NiCoRu (P3m1, No. 156) was studied in rSCAN, where its near-Fermi-level density of states (DOS, window half-width ≈ 0.2 eV) equals 1.124 states/eV per atom, its mean Fermi speed equals 3.369 10⁵ m/s, its electron spin polarization in an energy window around EF equals -17.26 % and its maximum atom-resolved spin moment equals 2.016 μ_B.
Within DFT (r2SCAN), ordered InP0.5As0.5 (P3m1, No. 156) (+2% isotropic strain within the (0001) plane) (remark: without LO-TO splitting) is found to have a highest phonon wavenumber at q = 0 (without LO–TO splitting) of 321 cm^-1.
Within DFT (PBE), Ni3Pt (Pmmm, No. 47) is found to have a calculated VBM–CBM gap of 0.0 eV.
altaite (PbTe) was studied in DFT (PBEsol), where its calculated lowest direct bandgap equals 0.649 eV. When it is measured, the smallest direct gap is 0.32 eV (rocksalt, 300 K, direct).
Pb4C3Ge (Amm2, No. 38) was studied in DFT (r2SCAN), where its density equals 8.872 g/cc, its average nearest-neighbor distance equals 2.367 angstrom, its length of lattice vector a equals 3.877 angstrom, its cell parameter along the b axis equals 7.981 angstrom, its c lattice constant equals 11.34 angstrom and its average distance from the Pb site to its first coordination shell equals 2.372 angstrom.
Within DFT (PBEsol), AlTiBi2O6 (Amm2, No. 38) is found to have a net magnetization of 0.0 μ_B/atom.
ordered In0.75Ga0.25Se0.5S0.5 (P3m1, No. 156) (-1.5% isotropic strain within the (0001) plane) was studied in PBE+D3(BJ), where its strain perpendicular to the (0001) plane equals 0.921 %.
ordered Sn0.5Ge0.25Si0.25O2 (C2/m, No. 12) was studied in WC, where its hole effective mass mh* harmonically averaged over directions equals 1.368 m_e.
Within PBE+U, GaPt2Gd6 (Immm, No. 71) is found to have a length of lattice vector a of 9.464 angstrom, a cell parameter along the b axis of 9.735 angstrom and a c lattice constant of 10.59 angstrom.
Within DFT-LDA, TaSbI (P3m1, No. 156) is found to have a near-Fermi-level density of states (DOS, window half-width ≈ 0.2 eV) of 0.702 states/eV per atom and a mean Fermi speed of 4.252 10⁵ m/s.
GaSb-I was studied in PET-OMAD-S (machine-learned potential), where its Voigt–Reuss–Hill shear modulus equals 26.31 GPa, its Hill-averaged Young's modulus equals 66.75 GPa, its C11 equals 71.02 GPa, its C12 equals 36.56 GPa, its C44 equals 34.95 GPa and its VRH Poisson's ratio equals 0.268. In the lab, it shows a shear modulus of 34.2 GPa (isotropic average of measured elastic constants), a Young's modulus of 76 GPa (cubic, 298 K), a C11 of 88.5 GPa (single crystal, 298 K, adiabatic), a C12 of 41.2 GPa (single crystal, 298 K, adiabatic), a C44 of 43.4 GPa and a Poisson's ratio of 0.248 (isotropic average of measured elastic constants).
HfSi3CGe3 (Pmm2, No. 25) (-3% (100) biaxial strain, out-of-plane dimension fixed) was studied in DFT (PBEsol), where its average nearest-neighbor distance equals 2.139 angstrom, its min. Hf–1NN distance equals 2.142 angstrom and its largest Hf–ligand distance in the first coordination shell equals 2.142 angstrom.
perovskite VLaO3 (Pnma, No. 62) (-0.5% isotropic strain within the (001) plane) was studied in DFT (PBE), where its length of lattice vector a equals 5.566 angstrom, its cell parameter along the b axis equals 7.844 angstrom, its c lattice constant equals 5.574 angstrom, its density equals 6.492 g/cc, its average nearest-neighbor distance equals 2.090 angstrom and its min. O–1NN distance equals 2.009 angstrom. In the lab, VLaO3 (perovskite, Pnma) shows a = 7.842 Å (doubled cubic or pseudocubic cell, 8 ABX3 formulas, on the paper's own axes).
Hf2SnS6 (P-3m1) was studied in HSE06@PBE, where its calculated lowest direct bandgap equals 2.502 eV.
Within PBE+U, Mn4BaO9 (Pmmn, No. 59) is found to have a maximum atom-resolved spin moment of 3.260 μ_B.
WMo3S2Se6 (Cm) (-1.5% biaxial strain in the (100) plane) was studied in GLLB-SC, where its hole effective mass mh* harmonically averaged over directions equals 1.136 m_e.
A free-standing 2D crystal of PtMoS4 was studied in DFT-LDA, where its workfunction equals 5.7 eV.
Au2LiPt (P2/m, No. 10) was studied in revPBE, where its calculated VBM–CBM gap equals 0.0 eV.
Al2GaIn3N6 (P3m1, No. 156) (+1% isotropic strain within the (10-10) plane) was studied in HSE06@PBE, where its calculated lowest direct bandgap equals 1.117 eV.
PbSi4C4Sn (P3m1, No. 156) (+0.8% isotropic strain within the (0001) plane) was studied in rev-vdW-DF2, where its mean atomic volume equals 15 Å3/atom.
PdSeS (Pca21, No. 29) was studied in rev-vdW-DF2, where its softest optical mode frequency at q = 0 (negative if unstable) equals 26.68 cm^-1.
CoMnP (P-62m) (-0.75% uniaxial strain along [1-100]) was studied in MACE-MPA-0 (machine-learned potential), where its mean atomic volume equals 11 Å3/atom. Experimentally, unstrained CoMnP (Pnma) has a volume of 11.63 Å³/atom (diffraction).
MgSn3O4 (P4mm, No. 99) was studied in PBE+D3(BJ), where its heat of formation equals -1.6 eV per atom.
Bi2Ir (P21/c, No. 14) was studied in DFT (PBEsol), where its mean atomic volume equals 25 Å3/atom.
Ta2InBiSe8 (P2, No. 3) was studied in DFT-LDA (remark: doubtful: it includes the strain energy of another functional's geometry), where its heat of formation equals -0.5 eV per atom.
A free-standing 2D crystal of ordered In0.5Ga0.5Se (biaxial strain ε∥ = +4%) was studied in PBE+D3(BJ) (remark: without LO-TO splitting), where its highest phonon wavenumber at q = 0 (without LO–TO splitting) equals 247 cm^-1.
CdPbSSe (R3m, No. 160) (+2% isotropic strain within the (11-20) plane) was studied in DFT (PBEsol), where its length of lattice vector a equals 4.118 angstrom, its c lattice constant equals 20.32 angstrom, its density equals 7.336 g/cc, its average nearest-neighbor distance equals 2.809 angstrom, its min. Se–1NN distance equals 2.832 angstrom and its largest Se–ligand distance in the first coordination shell equals 3.029 angstrom.
Within DFT (PBEsol), AlGaInN3 (P3m1, No. 156) is found to have a softest optical mode frequency at q = 0 (negative if unstable) of 86.98 cm^-1.
InBAl4N6 (P3m1, No. 156) was studied in DFT (PBEsol), where its calculated VBM–CBM gap equals 1.3 eV.
gamma-InSe (R3m) (-3% uniaxial strain along [0001], other dimensions held) was studied in PBE+D3(BJ), where its calculated lowest direct bandgap equals 0.184 eV. In experiments on unstrained InSe (rhombohedral, R3m), the smallest direct gap is 1.35 eV.
Within DFT (PBEsol), V2CO (R-3m, No. 166) (+2% isotropic strain within the (0001) plane) is found to have a DOS at EF of 0.556 states/eV per atom, a mean Fermi speed of 3.799 10⁵ m/s, a ΔE vs. the undeformed cell of 10.89 meV atom⁻¹ and an average in-plane stress (σxx + σyy)/2 (tensile > 0) of 9.607 GPa.
GaSrGeH (P3m1, No. 156) (-1% isotropic strain within the (10-10) plane) was studied in DFT (r2SCAN), where its mean atomic volume equals 19 Å3/atom.